Computed values

According to PBE+U, CoNa2F4 [P21/c, No. 14] has a unit-cell parameter a of 5.763 Å, a b lattice parameter of 7.699 Å, a cell parameter along the c axis of 11.33 Å and a conventional unit cell angle β of 120.5 deg.

According to PBEsol, AlN [F-43m, No. 216] (+1.6% equibiaxial strain in (001), other strain components zero) (remark: without LO-TO splitting) has an ω_max(Γ) of 624 cm^-1. As measured, AlN (F-43m) has a highest zone-centre phonon of 646 cm⁻¹ (film, infrared spectroscopic ellipsometry).

At the MACE-MPA-0+D3(BJ) (machine-learned potential) level, GeSiO4 [P63mc, No. 186] shows a cell volume per atom of 19.1 Å3/atom.

At the MACE-MPA-0 (machine-learned potential) level, TiInN2 [C2/m] (+1% uniaxial strain along [010]) shows a cell volume per atom of 11.5 Å3/atom.

At the PBE+D3(BJ) level, Sr2RbCsI6 [P4/mmm, No. 123] shows a calculated bandgap energy of 3.55 eV.

At the vdW-DF-cx level, Au2Mn [I4/mmm, No. 139] (+0.8% equibiaxial strain in (001)) shows a cell volume per atom of 16.3 Å3/atom.

According to MACE-MPA-0 (machine-learned potential), AlInZn3O6 [R3m, No. 160] has a ΔE_f of -1.96 eV/atom.

At the PBEsol level, MoW2Si6 [C222, No. 21] (-2% equibiaxial strain in (001)) shows a lowest Γ-point phonon frequency excluding acoustic modes (imaginary reported as negative) of 156.4 cm^-1.

According to PBE, a sheet of ZrHfSe2Te2 has a N(E) within ~0.2 eV of E_F of 0.159 states/eV per atom.

According to r2SCAN, Ru4GeSi3 [R3, No. 146] (+3% equibiaxial strain in (0001)) has a cell volume per atom of 14.0 Å3/atom.

At the PET-OMat-S (machine-learned potential) level, Cu3Ni3In2Sb2 [Pmm2] shows a lowest Γ-point phonon frequency excluding acoustic modes (imaginary reported as negative) of 30.77 cm^-1.

At the r2SCAN+D3(BJ) level, PaOBr3 [C2/m, No. 12] shows a ΔE_f of -2.45 eV/atom.